DFT results

InAlAsSb (space group P4/mmm), on the lattice of InGaAsSb by HSE12 -> calculated band gap 0.00 eV
CdAuKS2 (space group P2/c, no. 13), +1% [100] uniaxial strain, lateral dimensions fixed by r2SCAN -> calculated band gap 2.41 eV
FeMn3Y2Si4 (space group P-4m2, no. 115), under +4.5% shear between [001] and [110] by EV93 -> calculated band gap 0.00 eV
SnNb2O6 (space group C2/c), -1.2% uniaxial strain along [100] by BEEF-vdW -> calculated band gap 1.77 eV; vs expt.: unstrained SnNb2O6 (C2/c): band gap 2.3 eV
Ca3Cd2Ge4 (space group C2/m) by WC -> calculated band gap 0.00 eV
NbTaAg6S8 (space group P-4m2, no. 115) by DD-RSH-CAM -> calculated band gap 3.50 eV
BiSc2LiO6 (space group R3, no. 146), under biaxial strain of -0.75% in the (0001) plane by BEEF-vdW -> calculated band gap 1.99 eV
InBiCu2Se4 (space group I-42m, no. 121) by r2SCAN -> calculated band gap 0.85 eV
PbGa3Ba4 (space group Pmm2, no. 25) by WC -> calculated band gap 0.00 eV
Pd3WSe5 (space group R3) by HSE06 -> calculated band gap 0.00 eV
Zn2Ni4RhCoC2 (space group I4/mmm, no. 139) by HSE06 -> calculated band gap 0.00 eV
Al6Te2Se3S (space group P3m1) by B1WC -> calculated band gap 1.68 eV